DFT results

TiCN2 (R-3m) was studied in DFT (r2SCAN), where its maximum on-site magnetic moment equals 0.99 Bohr magnetons, its Js equals 0.00 T, its unsigned degree of spin polarisation at EF equals 0.00 % and its FM stabilisation energy against the most favourable competing order equals -71 meV per magnetic atom.
Within DFT (r2SCAN), AlAgCrWVTa (P4mm) is found to have a maximum on-site magnetic moment of 3.37 Bohr magnetons, a Js of 0.00 T and an unsigned degree of spin polarisation at EF of 0.00 %.
Within DFT (r2SCAN), full-Heusler AlFeCo2 is found to have a maximum on-site magnetic moment of 2.93 Bohr magnetons, a Js of 1.29 T and an unsigned degree of spin polarisation at EF of 66 %. In experiments on it, the saturation magnetisation is 1.23 T (bulk). In experiments on CoFe0.5Al0.5 (Pm-3m), the ordered moment is 2.68 μB (film, 10 nm, for Fe, 300 K, XMCD sum rules).
ordered Hf0.5Zr0.5Fe2 (F-43m) was studied in DFT (r2SCAN), where its maximum on-site magnetic moment equals 2.49 Bohr magnetons, its Js equals 0.96 T, its unsigned degree of spin polarisation at EF equals 6 % and its FM stabilisation energy against the most favourable competing order equals 162 meV per magnetic atom.
Ti2ZnTe4 (Cm) was studied in DFT (r2SCAN) (remark: the magnetic order is undecided), where its maximum on-site magnetic moment equals 0.96 Bohr magnetons, its Js equals 0.12 T, its unsigned degree of spin polarisation at EF equals 79 % and its FM stabilisation energy against the most favourable competing order equals 0.0 meV per magnetic atom.
Cr2NbC2 (Cmcm) was studied in DFT (r2SCAN), where its maximum on-site magnetic moment equals 2.22 Bohr magnetons, its Js equals 0.00 T, its unsigned degree of spin polarisation at EF equals 0.00 % and its FM stabilisation energy against the most favourable competing order equals -161 meV per magnetic atom.
Within DFT (r2SCAN), Ag2SiO5 (P1) (remark: the magnetic order is undecided) is found to have a maximum on-site magnetic moment of 0.57 Bohr magnetons, a Js of 0.02 T, an unsigned degree of spin polarisation at EF of 0.00 % and a FM stabilisation energy against the most favourable competing order of -4 meV per magnetic atom.
Ni3Mn2Si3 (P21/m) was studied in DFT (r2SCAN), where its maximum on-site magnetic moment equals 3.32 Bohr magnetons and its unsigned degree of spin polarisation at EF equals 4 %.
SnAlCuF7 (P1) was studied in r2SCAN+rVV10 (remark: the magnetic order is undecided), where its maximum on-site magnetic moment equals 0.75 Bohr magnetons, its Js equals 0.01 T, its unsigned degree of spin polarisation at EF equals 43 % and its FM stabilisation energy against the most favourable competing order equals 2 meV per magnetic atom.
AgInO5As (P-1) was studied in r2SCAN+rVV10, where its maximum on-site magnetic moment equals 0.44 Bohr magnetons, its Js equals 0.00 T and its FM stabilisation energy against the most favourable competing order equals -8 meV per magnetic atom.
Within r2SCAN+U, GaFe3O6 (Cm) is found to have a maximum on-site magnetic moment of 3.97 Bohr magnetons, a Js of 0.53 T and a FM stabilisation energy against the most favourable competing order of -177 meV per magnetic atom.
Ge2TcO6 (Pbcn) was studied in hybrid DFT (HSE06), where its maximum on-site magnetic moment equals 1.70 Bohr magnetons, its Js equals 0.00 T and its FM stabilisation energy against the most favourable competing order equals -80 meV per magnetic atom.
Ni4CuSe5 (C2/m) was studied in r2SCAN+rVV10, where its maximum on-site magnetic moment equals 1.14 Bohr magnetons, its Js equals 0.00 T and its unsigned degree of spin polarisation at EF equals 0.00 %.
Within DFT (r2SCAN), ScTa2CoOs4B2 (P4/mbm) (remark: the magnetic order is undecided) is found to have a maximum on-site magnetic moment of 0.64 Bohr magnetons, a Js of 0.00 T, an unsigned degree of spin polarisation at EF of 0.00 % and a FM stabilisation energy against the most favourable competing order of -0.2 meV per magnetic atom.
CrMnF7 (C2221) was studied in r2SCAN+U+rVV10, where its maximum on-site magnetic moment equals 2.39 Bohr magnetons, its Js equals 0.00 T and its FM stabilisation energy against the most favourable competing order equals -10 meV per magnetic atom.
Within DFT (r2SCAN), Sn5In2V3 (Cmmm) is found to have a maximum on-site magnetic moment of 2.28 Bohr magnetons, a Js of 0.00 T and an unsigned degree of spin polarisation at EF of 0.00 %.
Within DFT (r2SCAN), SrRu2SiBi2 (P1) (remark: the magnetic order is undecided) is found to have a maximum on-site magnetic moment of 0.23 Bohr magnetons, a Js of 0.00 T, an unsigned degree of spin polarisation at EF of 4 % and a FM stabilisation energy against the most favourable competing order of 3 meV per magnetic atom.
Within r2SCAN+rVV10, B2 RhMn (remark: the magnetic order is undecided) is found to have a maximum on-site magnetic moment of 3.68 Bohr magnetons, a Js of 1.77 T, an unsigned degree of spin polarisation at EF of 69 % and a FM stabilisation energy against the most favourable competing order of 5 meV per magnetic atom. As measured, RhMn (tetragonal CuAu (L1_0) type, P4/mmm) has an ordered moment of 2.3 μB (for Mn, 77 K, neutron diffraction).
RuCoO3 (R3c) was studied in r2SCAN+U, where its maximum on-site magnetic moment equals 2.49 Bohr magnetons, its Js equals 0.23 T and its FM stabilisation energy against the most favourable competing order equals -35 meV per magnetic atom.
IrCuO3 (P2/m) was studied in DFT (r2SCAN) (remark: the magnetic order is undecided), where its maximum on-site magnetic moment equals 0.39 Bohr magnetons, its Js equals 0.03 T, its unsigned degree of spin polarisation at EF equals 33 % and its FM stabilisation energy against the most favourable competing order equals 2 meV per magnetic atom.
CrAu2PtO6 (P21/c) was studied in r2SCAN+U (remark: the magnetic order is undecided), where its maximum on-site magnetic moment equals 2.16 Bohr magnetons, its Js equals 0.21 T, its unsigned degree of spin polarisation at EF equals 73 % and its FM stabilisation energy against the most favourable competing order equals -1 meV per magnetic atom.
Within r2SCAN+rVV10, Cr2ScAs2 (P4/nmm) is found to have a maximum on-site magnetic moment of 3.21 Bohr magnetons, a Js of 0.00 T, an unsigned degree of spin polarisation at EF of 0.00 % and a FM stabilisation energy against the most favourable competing order of -202 meV per magnetic atom.
Within DFT (r2SCAN), Sn2InCo (P4/nmm) (remark: the magnetic order is undecided) is found to have a maximum on-site magnetic moment of 0.44 Bohr magnetons, a Js of 0.00 T, an unsigned degree of spin polarisation at EF of 0.00 % and a FM stabilisation energy against the most favourable competing order of -2 meV per magnetic atom.
Within DFT-PBEsol, Pd7Co2V2Li (P4/mmm) (remark: the magnetic order is undecided) is found to have a maximum on-site magnetic moment of 0.98 Bohr magnetons, a Js of 0.00 T and an unsigned degree of spin polarisation at EF of 0.00 %.